First-principles data

At the SevenNet-l3i5 (machine-learned potential) level, Ga4N3As in P3m1, No. 156 (-1.5% biaxial strain in the (10-10) plane) shows a volume of 13.5 Å^3/atom.
According to PET-MAD-S 1.6 (machine-learned potential), zinc hexafluorotitanate in R-3, No. 148 has a formation energy from the elements of -3.30 eV per atom.
According to PET-MAD-S 1.6+D3(BJ) (machine-learned potential), Li2LaBiS4 in P2/m, No. 10 has a K0 of 49 GPa.
At the GGA-PBEsol level, WSi3C4 in Amm2, No. 38 shows a density of states N(E) averaged over approximately EF ± 0.2 eV of 0.426 states/eV per atom.
At the GGA-PBEsol level, Sr3Ag2Mg2P4 in P-3m1, No. 164 (+2% biaxial strain in the (10-10) plane) (remark: without LO-TO splitting) shows a highest optical phonon frequency at Γ of 322 cm^-1.
At the GGA-PBEsol level, CsNdS2 in P63/mmc (-1.5% biaxial strain in the (0001) plane) shows a length of lattice vector a of 4.097 Å, a c lattice constant of 15.95 Å, a mass density of 4.887 g cm⁻³, a mean NN distance of 2.956 Å, a shortest S–X distance (X in the first shell) of 2.794 Å and a first-shell S bond distance (max.) of 2.794 Å. Measurements on unstrained CsNdS2 (P63/mmc) find a = 4.205 Å.
At the r²SCAN level, Mn4Co4BiSb3 in P-43m, No. 215 (remark: doubtful) shows a wavenumber of the lowest-lying optical phonon at the Brillouin zone centre (negative if imaginary) of 91.07 cm^-1.
At the HSE03 level, CaAu2AgZn2 in P-3m1, No. 164 shows a density of states N(E) averaged over approximately EF ± 0.2 eV of 0.317 states/eV per atom.